[DFT (PBEsol)] Mn4CoPt3 in Pmmm: volume = 13.7 Å³/atom
[DFT (PBEsol)] BeHgS₂ in Pmn2₁: volume = 18.9 Å³/atom
[DFT (r2SCAN)] Sc₂Rh₄ZnCd in P4/mmm: volume = 15.6 Å³/atom
[DFT (r2SCAN)] U2Co2Al in P4/mbm: volume = 16.7 Å³/atom
[HSE06+D3(BJ)] Nb₅Se₂ in I4/mmm: volume = 17.2 Å³/atom
[hybrid DFT (HSE06)] Cu2V2O7 in Fdd2 (remark: not the ground state): volume = 13.0 Å³/atom [experiment: volume = 12.67 Å³/atom (diffraction)]
[DFT-LDA] Ta₂Mo₄RuIr in Pmmm: volume = 15.3 Å³/atom
[PET-OMat-S (machine-learned potential)] LaPd₄Al₂ in I4/mmm: volume = 17.6 Å³/atom